## GeO8SiTi2 (No. 82)
r2SCAN results
E_form: -2.8 eV/atom

## C3Fe6N2 (No. 166), external pressure of 2 GPa
MGGAC results
N(E) within ~0.4 eV of EF: 0.782 states/eV per atom

## Cu2MgSSe3Si (No. 8), constrained to the Cu2MnSiSSe3 lattice
HSE06 results
lowest photon energy hν with α ≥ 10 μm⁻¹: 3.256 eV
reflectance (589 nm): 21.34 %
refractive index at 589 nm: 2.717
k at 589 nm: 0.000
refractive index at 193 nm: 2.629
k at 193 nm: 1.345

## Er211 (No. 71)
r2SCAN results
N(E) within ~0.2 eV of EF: 0.096 states/eV per atom
spin polarisation near the Fermi level: 3.99 %
largest single-site spin moment (m_max): 2.946 Bohr magnetons

## LiAg2TaSe4 (P222)
r2SCAN results
volume per atom: 26 Å³/atom

## P3Sc2Y (No. 139)
PBEsol results
min. optical phonon freq. at Γ (imag. as negative): 110.0 cm-1

## beta-MnO2 (P42/mnm), +1.5% biaxial strain in the (001) plane, other dimensions held
HSE06 results
calculated lowest direct bandgap: 1.641 eV
largest single-site spin moment (m_max): 2.555 Bohr magnetons
E_strain: 7.166 meV atom⁻¹
⟨σ∥⟩ (tension positive): 8.091 GPa
experiment: unstrained MnO2 (P42/mnm): ordered moment = 2.34 μB (for Mn); unstrained MnO2 (β, P42/mnm): band gap = 0.26 eV

## CrF6Pt (No. 2)
r2SCAN results
bulk modulus K: 49 GPa

## C6H18SSi2 (No. 15), external pressure of 8 GPa
r2SCAN+D3(BJ) results
remark: doubtful
directional harmonic mean hole mass ⟨1/mh*⟩⁻¹: 2.634 m_e

## Ni2O10P2U (No. 2)
PBEsol results
magnetic moment per atom: 0.0 μ_B/atom

## Na4CdAs2 (R-3m)
HSE06 results
a-axis length: 5.134 Å
lattice parameter c: 26.39 Å
mass density: 2.930 g/cm^3
mean NN distance: 2.778 Å
minimum first-shell coordination distance d_min of As: 2.490 Å
d_max from As to its first coordination shell: 2.490 Å

## BBi2Ni6 (No. 225), +1% strain applied along the [110] axis
PBEsol results
N(E) within ~0.2 eV of EF: 0.889 states/eV per atom
E_strain: 0.147 meV atom⁻¹
uniaxial stress σ (positive in tension): 0.496 GPa

## 4Hc-tantalum diselenide (No. 186), +1% (0001) biaxial strain, out-of-plane dimension fixed
rev-vdW-DF2 results
N(E) within ~0.4 eV of EF: 0.686 states/eV per atom
E_strain: 2.833 meV atom⁻¹
⟨σ∥⟩ (tension positive): 2.017 GPa

## PtPu (No. 63)
LDA (VWN) results
magnetic moment per atom: 2.7 μ_B/atom
experiment: saturation moment per atom = 0.1 μB (CrB type, approximate, magnetization)

## GdPtPO (P4/nmm)
PBEsol results
E_form: -1.9 eV/atom

## zinc bromide, 2D sheet
vdW-DF-C09 results
average in-plane Young's modulus Y2D: 41.41 N/m

## Al4As3Ga2Sb3 (No. 156)
r2SCAN+D3(BJ) results
remark: doubtful: it includes the strain energy of another functional's geometry
E_form: -0.4 eV/atom

## O6SSb2 (No. 68), constrained to the Sb2SeO6 lattice
PBEsol results
calculated lowest direct bandgap: 2.036 eV

## C2H2Cl4 (P21/c), at 0.5 GPa
r2SCAN+D3(BJ) results
a-axis length: 8.681 Å
lattice constant b: 10.36 Å
lattice parameter c: 12.11 Å
mass density: 2.048 g/cm^3
mean NN distance: 1.431 Å
minimum first-shell coordination distance d_min of C: 1.088 Å

## ReTa4 (No. 87), external pressure of 5 GPa
PBEsol results
N(E) within ~0.2 eV of EF: 0.774 states/eV per atom

## Co3Mo2Si4 (No. 44), +3.6% (001) biaxial strain, out-of-plane dimension fixed
r2SCAN results
mean NN distance: 2.406 Å
minimum first-shell coordination distance d_min of Mo: 2.408 Å
d_max from Mo to its first coordination shell: 2.441 Å

## triuranium octoxide (No. 65), (010) plane strained biaxially by +1.5%
CHGNet 0.3.0 (machine-learned potential) results
volume per atom: 16 Å³/atom
experiment: unstrained U3O8 (C222): volume = 15.08 Å³/atom (diffraction)

## Ba3Cu4Sb4 (No. 12)
PBEsol results
N(E) within ~0.4 eV of EF: 0.257 states/eV per atom

## ClLaO4Sb2 (No. 123)
PBEsol results
mass density: 6.172 g/cm^3
mean NN distance: 2.346 Å
a-axis length: 3.836 Å
lattice parameter c: 8.811 Å
average nearest-neighbor distance at the 8-coordinate La site: 2.458 Å

## AlNaS4Si (No. 82), constrained to the AgAlSiS4 lattice
PBEsol+D3(BJ) results
electron effective mass m*: 0.72 m_e

## Sc5SbBi4 (I4/m)
HSE06 results
N(E) within ~0.2 eV of EF: 0.120 states/eV per atom

## hcp Ru (P63/mmc), +1.5% uniaxial strain along [11-20]
OFR2 results
calculated Eg: 0.0 eV
experiment: unstrained Ru (P63/mmc): band gap = 0 eV (a metal, no gap)

## S5Sn6 (No. 12)
PET-OMat-S (machine-learned potential) results
isotropic shear modulus μ (Hill approximation): 11.50 GPa
E_VRH: 30.98 GPa
ν (Hill average): 0.347
polycrystalline longitudinal sound velocity: 3.074 km/s
aggregate shear-wave velocity VS: 1.487 km/s
elastic Debye temperature θD: 169.4 K

## C2PbSi9 (No. 156)
HSE06 results
calculated Eg: 0.0 eV

## Al2GaS3 (No. 12)
HSE06+D3 results
a-axis length: 16.40 Å
lattice constant b: 3.570 Å
lattice parameter c: 9.575 Å
mass density: 2.708 g/cm^3
mean NN distance: 2.306 Å
lattice parameter β (conventional cell): 105.9 °

## PbSb2SrZn (No. 36)
HSE06 results
remark: doubtful: it includes the strain energy of another functional's geometry
E_form: -0.5 eV/atom

## Ag5O4SbTe (No. 129)
HSE06 results
calculated lowest direct bandgap: 1.135 eV